Mg2Ti2Au2AgZn (P-4m2, #115) by DFT (PBEsol) -> bulk resistivity at room temperature 27 μΩ·cm
Cr4PtGaS8 (F-43m, #216) by DFT (r2SCAN) (remark: without LO-TO splitting) -> ω_max(Γ) 407 cm-1
In2SbGaAlAs5 (Cm, #8), +3% uniaxial strain along [001] by hybrid DFT (HSE06) -> computed smallest direct gap 1.101 eV
ZrTeHCl (R3m, #160) by r2SCAN+D3(BJ) -> direction-averaged hole mass m_h (harmonic mean) 0.799 mₑ
BaAg2SiSe4 (I-42m, #121), +1.5% biaxial strain in the (001) plane by HISS -> computed smallest direct gap 2.255 eV, E_strained − E_unstrained 2.850 meV per atom, mean biaxial stress (tension positive) 1.157 GPa
BaMgAlSn2 (I-4m2, #119), +1.5% shear strain between [001] and [100] by DFT (LDA) -> computed band gap 0.0 eV
Al6N5P (P31m, #157), +1.2% biaxial strain in the (0001) plane by LAK -> E_strained − E_unstrained 4.168 meV per atom, mean biaxial stress (tension positive) 4.704 GPa
CuPtF6 (R-3), +1% uniaxial strain along [0001] by DFT (r2SCAN) -> average Poisson strain -0.505 %
La3Tl3S3TeSe2 (Cm, #8), +5.4% shear strain between [100] and [010] by DD-r2SCANH -> computed band gap 2.7 eV
nickel trifluoride (Pm-3m, #221), on the lattice of TiF3 by DFT (PBEsol) -> ⟨v_F⟩ 1.674 10⁵ m/s, spin polarisation near the Fermi level -76.92 %
ordered W0.75Mo0.25 (Cmmm, #65) by DFT (LDA) -> near-Fermi-level density of states (DOS, window half-width ≈ 0.2 eV) 0.513 states/eV per atom
TaMnIrAl (F-43m, #216) by DFT (LDA) -> V/N 14 Å³ per atom
Ta4NbVC3 (P3m1) by DFT (r2SCAN) -> density ρ 12.44 g/cm3, average nearest-neighbour interatomic distance 2.159 Å, lattice parameter along the a axis 3.087 Å, lattice constant c 14.62 Å, mean distance d_avg of the 3 nearest atoms from the V site 2.077 Å
NaBaScWO6 (F-43m, #216) by DFT (PBEsol) -> bulk elastic modulus 161 GPa
MgLaZnIn (F-43m, #216) by hybrid DFT (HSE06) -> computed band gap 0.0 eV
Ca2La4Pd5Pt (I4/mmm) by hybrid DFT (HSE06) -> computed band gap 0.0 eV
TaPd (P4/mmm) by DFT (LDA) -> near-Fermi-level density of states (DOS, window half-width ≈ 0.2 eV) 0.718 states/eV per atom, ⟨v_F⟩ 5.338 10⁵ m/s
silver ferrite (I-42d, #122) by DFT (r2SCAN) -> softest optical mode frequency at q = 0 (negative if unstable) 44.03 cm-1
WZrS2Se2 (P3m1, #156), +1.6% biaxial strain in the (0001) plane by rVV10 -> V/N 23 Å³ per atom
Ti5Ta (P-1) by OFR2 -> formation energy per atom 0.1 eV per atom
NiTaO4 (I-4m2) by hybrid DFT (HSE06) (remark: doubtful: a missing or small moment may come from starting with too little spin, or none) -> computed band gap 0.0 eV
MgCd4S5 (Imm2) by DFT (PBEsol) -> average electron effective mass 0.15 mₑ
Rb2Ag2SeTe (P-6m2, #187), -3% biaxial strain in the (10-10) plane, other dimensions held by hybrid DFT (HSE06) -> softest optical mode frequency at q = 0 (negative if unstable) 41.00 cm-1
potassium bismuth sulfide (P-3m1, #164) by DFT (r2SCAN) -> V/N 28 Å³ per atom [observed: KBiS2 (R-3m): volume 27.18 Å³/atom (293 K, diffraction)]